GGA-PBEsol run on C11b CuHf2 (remark: doubtful: differences from other cells or methods may come from unequal k-meshes, smearings or other settings; without LO-TO splitting) finished: highest Γ-point phonon frequency = 164 cm^-1
DFT-LDA run on HgSnSTe (#25) (remark: without LO-TO splitting) finished: highest Γ-point phonon frequency = 211 cm^-1
PET-OMat-S (machine-learned potential) run on NiCoFe6 (#123) (remark: without LO-TO splitting) finished: highest Γ-point phonon frequency = 297 cm^-1
DFT-LDA run on MnCl2 (manganese(II) chloride) (#166), lattice parameters set to NiCl2 values (remark: without LO-TO splitting) finished: highest Γ-point phonon frequency = 310 cm^-1
MACE-MPA-0 (machine-learned potential) run on CrSi2 (chromium disilicide) (#225) (remark: without LO-TO splitting) finished: highest Γ-point phonon frequency = 322 cm^-1; vs experiment: CrSi2 (P6422): highest zone-centre phonon 456 cm⁻¹ (single crystal, 295 K, circularly polarised Raman)
Tersoff (force field) run on SiGe7 (Pmm2) (remark: without LO-TO splitting) finished: highest Γ-point phonon frequency = 424 cm^-1
GGA-PBEsol run on hexagonal sodium bismuthide (#194) (remark: without LO-TO splitting) finished: highest Γ-point phonon frequency = 182 cm^-1
MEAM (force field) run on AlN (aluminum nitride) (#225), (110) plane strained biaxially by -1.5% (remark: without LO-TO splitting) finished: highest Γ-point phonon frequency = 532 cm^-1; vs experiment: AlN (F-43m): highest zone-centre phonon 646 cm⁻¹ (film, infrared spectroscopic ellipsometry)
DFT-LDA run on BiTl3Cl6 (#225) (remark: without LO-TO splitting) finished: highest Γ-point phonon frequency = 285 cm^-1
vdW-DF-C09 run on H2NiO2 (P-3m1), -0.75% biaxial strain in the (0001) plane (remark: without LO-TO splitting) finished: highest Γ-point phonon frequency = 3457 cm^-1; vs experiment: unstrained H2NiO2 (beta, brucite type, P-3m1): highest zone-centre phonon 3636 cm⁻¹ (powder, 300 K, FTIR transmission)
PET-MAD-S 1.6 (machine-learned potential) run on Ga3NPAs (#156) (remark: without LO-TO splitting) finished: highest Γ-point phonon frequency = 587 cm^-1
GGA-PBEsol run on perovskite-type rubidium niobate (#38), uniaxial strain ε = +1.2% along [001] (remark: without LO-TO splitting) finished: highest Γ-point phonon frequency = 612 cm^-1
PET-MAD-S 1.6 (machine-learned potential) run on AlGa3N3P (#8) (remark: without LO-TO splitting) finished: highest Γ-point phonon frequency = 622 cm^-1
r²SCAN run on ZrTi3O8 (P2/m) (remark: without LO-TO splitting) finished: highest Γ-point phonon frequency = 805 cm^-1
GGA-PBEsol run on NiAl5 (C2/m) (remark: without LO-TO splitting) finished: highest Γ-point phonon frequency = 396 cm^-1
GGA-PBE run on SnGe2Si3N8 (#6) (remark: without LO-TO splitting) finished: highest Γ-point phonon frequency = 995 cm^-1
GGA-PBEsol run on ZnMgTe2 (#156), (11-20) plane strained biaxially by +1.5% (remark: without LO-TO splitting) finished: highest Γ-point phonon frequency = 255 cm^-1
MACE-MPA-0 (machine-learned potential) run on SnSi2Ge3 (Imm2), -2.4% biaxial strain in the (001) plane (remark: without LO-TO splitting) finished: highest Γ-point phonon frequency = 317 cm^-1
GGA-PBEsol run on B20 NiSi (P213) (remark: without LO-TO splitting) finished: highest Γ-point phonon frequency = 385 cm^-1; vs experiment: NiSi (Pnma): highest zone-centre phonon 398 cm⁻¹ (film, Raman scattering at room temperature)
GGA-PBE run on ZrS2 (zirconium disulfide), freestanding sheet, lattice parameters set to ZrSe2 values (remark: without LO-TO splitting) finished: highest Γ-point phonon frequency = 308 cm^-1
GGA-PBE run on GeSiS4 (#82) (remark: without LO-TO splitting) finished: highest Γ-point phonon frequency = 509 cm^-1
DFT-LDA run on AlIn2AsSb2 (#156), (0001) plane strained biaxially by +3% (remark: without LO-TO splitting) finished: highest Γ-point phonon frequency = 311 cm^-1
PET-OMat-S (machine-learned potential) run on Ti2Mo3Co3 (Amm2) (remark: without LO-TO splitting) finished: highest Γ-point phonon frequency = 297 cm^-1
SevenNet-l3i5 (machine-learned potential) run on MoZrS8 (#89) (remark: without LO-TO splitting) finished: highest Γ-point phonon frequency = 323 cm^-1
GGA-PBE run on AgYO2 (#194) (remark: without LO-TO splitting) finished: highest Γ-point phonon frequency = 621 cm^-1
GGA-PBE run on PdPtSi (#216), uniaxial strain ε = -1.5% along [001] (remark: without LO-TO splitting) finished: highest Γ-point phonon frequency = 315 cm^-1
PET-OMat-S (machine-learned potential) run on AlGd3Ge (#221) (remark: without LO-TO splitting) finished: highest Γ-point phonon frequency = 320 cm^-1
rSCAN run on alpha-GeTe (R3m), +1.5% biaxial strain in the (0001) plane (remark: without LO-TO splitting) finished: highest Γ-point phonon frequency = 152 cm^-1; vs experiment: unstrained GeTe (rhombohedral, R3m): highest zone-centre phonon 122 cm⁻¹ (A1 mode, Raman)
rev-vdW-DF2 run on SnCdO2 (#99) (remark: without LO-TO splitting) finished: highest Γ-point phonon frequency = 468 cm^-1
GGA-PBEsol run on Zn6SSe5 (R3) (remark: without LO-TO splitting) finished: highest Γ-point phonon frequency = 294 cm^-1
GGA-PBE run on cubic Laves phase yttrium dialuminide, (001) plane strained biaxially by +1% (remark: without LO-TO splitting) finished: highest Γ-point phonon frequency = 372 cm^-1
PBEsol+D3 run on trigonal selenium (#154), (0001) plane strained biaxially by -1.6% (remark: without LO-TO splitting) finished: highest Γ-point phonon frequency = 198 cm^-1; vs experiment: unstrained Se (trigonal, P3121): highest zone-centre phonon 237 cm⁻¹ (A1 mode, Raman scattering)